Simulation summary

SbTaO4 (No. 36) by LDA (remark: doubtful: it includes the strain energy of another functional's geometry) => formation energy -2.5 eV/atom
rock-salt rubidium hydride (No. 225) by r2SCAN => bulk modulus 12 GPa; vs measured: bulk modulus = 10 GPa (powder, high-pressure X-ray diffraction)
BaGaH5 (No. 216) by HSE06 => formation energy -0.3 eV/atom
Zn5SSe2Te2 (No. 160) by r2SCAN => formation energy -0.7 eV/atom